MnGa4 (Im-3m), +2% biaxial strain in the (001) plane by PET-OMat-S (machine-learned potential) -> highest Γ-point phonon frequency of the simulation cell 299.2 cm-1, strain energy per atom 6.694 meV/atom, mean in-plane normal stress in the tension-positive convention 2.951 GPa
MgY2Au (P4/mmm) by DFT-LDA -> mean atomic volume 23.0 Å3/atom
orthorhombic Ag<sub>10</sub>PtAu (Fmmm) by EAM (force field) -> mean atomic volume 16.6 Å3/atom
tetragonal Ba<sub>2</sub>TaSnO<sub>6</sub> (P4/mmm), -1.5% uniaxial strain along [110] by r2SCAN meta-GGA -> ⟨ε<sub>⊥</sub>⟩ 0.438 %
Pd2PtSe6 (R-3) by DFT-LDA (remark: doubtful: it includes the strain energy of another functional's geometry) -> E<sub>f</sub> -0.35 eV atom⁻¹
rhombohedral CaZrO<sub>3</sub> (R3c) by HSE06 hybrid DFT (remark: without LO-TO splitting) -> highest-frequency Γ mode without LO–TO splitting 781 cm-1
In5GaNP4As (R3) by WC (remark: doubtful: it includes the strain energy of another functional's geometry) -> E<sub>f</sub> -0.17 eV atom⁻¹
orthorhombic Ge<sub>2</sub>N<sub>2</sub>O (Cmc2<sub>1</sub>), +3% uniaxial strain along [010] by DFT (PBEsol) -> strain energy per atom 5.428 meV/atom, uniaxial stress σ (positive in tension) 4.257 GPa
tetragonal Cu<sub>2</sub>ZnSnSe<sub>4</sub> (I-42m) by GAM -> mean atomic volume 25.5 Å3/atom; vs observed: volume = 22.93 Å³/atom (diffraction)
tetragonal WMnIrRh (I-4m2) by DFT (PBEsol) (remark: not the ground state) -> magnetic moment per atom 0.38 μB per atom
trigonal Sr<sub>3</sub>Au<sub>2</sub>Mg<sub>2</sub>P<sub>4</sub> (P-3m1), on the lattice of Sr3Ag2Mg2P4 by OFR2 -> calculated energy gap 0.00 eV
rhombohedral RuNi (R-3m) by r2SCAN meta-GGA (remark: without LO-TO splitting) -> highest-frequency Γ mode without LO–TO splitting 238 cm-1